Calculated properties

At the r2SCAN+U level, Ba2V2Te2O11 in P21/m shows a ΔEf of -2.32 eV per atom.

According to DFT (r2SCAN), Sr3ZnAl4 intermetallic in No. 186 has a net magnetization of 0.00 μB per atom.

At the DFT (r2SCAN) level, the (31-1) surface of Fe5Ge2 in C2/m shows a surface energy σ of 1.58 J/m².

At the r2SCAN's bands fitted to HSE06's (with spin-orbit coupling) level, TaI2Br2 in Immm shows an energy gap Eg of the band structure used, at the HSE06+SOC level of 1.70 eV.

Experiment gives Sr2SnO4 (Cmce) an optical gap of 4.6 eV (roughly, at an unstated temperature, by optical absorption). According to an optimally tuned hybrid with spin-orbit coupling, distrontium stannate (Sr2SnO4) in No. 138 has a calculated electronic band gap of 5.45 eV.

According to DFT (r2SCAN), AgScO2 in P63/mmc has a lattice thermal conductivity along the most conductive direction at 300 K (BTE, r2SCAN) of 34.96 W/m-K.

According to hybrid DFT (HSE06), CsNdHgTe3 in Cmcm (remark: 4f levels left out) has a calculated lowest direct bandgap of 1.70 eV and a calculated E_gap with SO coupling of 1.48 eV.

Experimentally, Zn0.8Mg0.2O (alloy, Fm-3m) has a smallest direct gap of 4.73 eV (film, abstract says band gap). According to hybrid DFT (HSE06), MgZn4O5 in P3m1 has a calculated lowest direct bandgap of 2.73 eV.

According to DFT (r2SCAN), Dy2Tl intermetallic in No. 59 has a ΔEf of -0.39 eV per atom.

At the hybrid DFT (HSE06) level, ordered Mg0.5Cd0.5O in No. 166 (temperature: 300) shows a largest principal value of the lattice thermal conductivity tensor at 300 K (HSE06, phonon BTE) of 8.21 W/m-K, a direction-averaged LTC in the isotopically pure limit at 300 K (phonon BTE at the HSE06 level) of 8.13 W/m-K, a fractional four-phonon scattering rate Γ4/Γ_tot of heat-carrying phonons at 300 K from the HSE06 Boltzmann transport equation (BTE) of 8.4 %, a thermal-conductivity-weighted median phonon mean free path at 300 K from HSE06 BTE calculations of 18.6 nm, a lattice contribution to the a-axis thermal conductivity at 300 K (HSE06 + BTE) of 8.21 W/m-K and a lattice thermal conductivity along the b axis at 300 K from the Boltzmann transport equation with HSE06 of 8.21 W/m-K.

At the r2SCAN's bands with HSE06's correction to the gap (with spin-orbit coupling) level, cobalt phosphoselenide (CoPSe) in No. 61 (temperature: 600, carriers: holes, doping: 19) shows a calculated E_gap with SO coupling of 1.45 eV.

According to DFT (r2SCAN), the barium hafnium oxide Ba6HfO8 in No. 225 has an a-axis lattice thermal conductivity at 300 K (r2SCAN, phonon BTE) of 1.85 W/m-K, a κph(300 K) parallel to b from the Peierls–Boltzmann equation at the r²SCAN level of 1.85 W/m-K, a c-axis κ_lat at 300 K from first-principles Boltzmann transport (r²SCAN) of 1.85 W/m-K, a r2SCAN BTE mean free path Λ50 at 50% thermal conductivity accumulation at 300 K of 7.5 nm, a mean κ_lat at 300 K with no phonon–isotope scattering (r2SCAN phonon BTE) of 1.85 W/m-K and a τ_4ph⁻¹/τ_tot⁻¹ for heat-carrying modes (r2SCAN-BTE, T = 300 K) of 12.3 %.

At the DFT (r2SCAN) level, the (301) face of rubidium mercury tin telluride Rb2HgSnTe4 in No. 121 shows a surface energy σ of 0.25 J/m².

According to DD-RSH-CAM with spin-orbit coupling, hafnium germanate (HfGeO4) in No. 88 has a calculated electronic band gap of 7.49 eV.

According to MPB, on r2SCAN with the gap of HSE06, Ti3GeO8 in P2/m has a short-wavelength limit of anomalous group-velocity dispersion in a waveguide of 635 nm.

At the strained cells' levels (r2SCAN, without spin-orbit coupling) level, CuNiS3Sb in No. 19 shows an electron deformation potential of 1.6 eV.

According to r2SCAN+U, FePtO4 in Cmmm has a phonon mean free path at 50% cumulative lattice thermal conductivity at 300 K (BTE, r2SCAN+U) of 88.7 nm and a Γ_4ph/Γ_total of heat-carrying phonons at 300 K (r2SCAN+U, BTE) of 4.8 %.

At the Boltzmann equation in r2SCAN+rVV10 level, the lithium manganese chloride LiMn3Cl8 in No. 12 (remark: without scattering by electrons or spins) shows a max/min LTC anisotropy at 300 K (DFT-r2SCAN + BTE) of 2.87, a 300 K lattice thermal conductivity (LTC) in the lowest-κ direction from r2SCAN Boltzmann transport calculations of 0.79 W/m-K and a BTE-calculated mean phonon thermal conductivity κph at 300 K using the r²SCAN functional of 1.66 W/m-K.

As measured, BaO8P2Sn (C2/m) has a volume of 14.13 Å³/atom (293 K, diffraction). According to r2SCAN+rVV10, yavapaiite-type BaO8P2Sn has a cell volume per atom of 13.9 Å^3/atom.

According to DFT (r2SCAN), YAuS2 in P63/mmc has a net magnetization of 0.00 μB per atom.

At the PBE0 level, the strontium hafnium oxide Sr2Hf3O8 in No. 12 shows a static dielectric constant κ of 13.7.

At the DFT (r2SCAN) level, the scandium silicide Sc5Si6 in No. 65 shows an a* minus b* in the CIE L*a*b* colour space of -4.0.

At the DFT (r2SCAN) level, the manganese iron silicide Mn3Fe2Si3 in No. 193 shows a rigidity modulus of 91 GPa and a Young's modulus of 229 GPa.

At the DFT-PBEsol level, the (100) surface of B20 RhSi in P213 shows an electron work function of 4.62 eV.